Simulation summary

| crystal | space group | method | bulk elastic modulus [GPa] | lab value |
|---|---|---|---|---|
| H₃O₁₂U₃W | R3, rhombohedral | r2SCAN+U | 65 | - |
| V2AlB6 | R-3m | r2SCAN meta-GGA | 237 | - |
| magnesium aluminate (MgAl₂O₄) | R3m, rhombohedral | r2SCAN meta-GGA | 201 | MgAl2O4 (spinel, Fd-3m): bulk modulus = 197 GPa (adiabatic) |
| BeGeIr | Pnma, orthorhombic | r2SCAN meta-GGA | 193 | - |
| BrLi₂N₃ | P4̄m2, tetragonal | GGA-PBE | 21 | - |
| CdEu | Pm3̄m, cubic | r2SCAN meta-GGA | 34 | - |
| B₂O₆ScY | R3̄, rhombohedral | r2SCAN meta-GGA | 161 | - |
| chalcopyrite copper indium sulfide | I4̄2d, tetragonal | r2SCAN meta-GGA | 74 | bulk modulus = 75 GPa |
| BMnO₃ | R3̄, rhombohedral | r2SCAN+U | 162 | - |
| epsilon-dititanium nitride | P4₂/mnm, tetragonal | GGA-PBE | 203 | - |
| sodium metaborate (NaBO₂) | I4̄2d, tetragonal | r2SCAN meta-GGA | 161 | - |
| manganese monosilicide (MnSi) | Pm3̄m, cubic | GGA-PBE | 227 | MnSi (P213): bulk modulus = 167 GPa (X-ray diffraction in a diamond anvil cell) |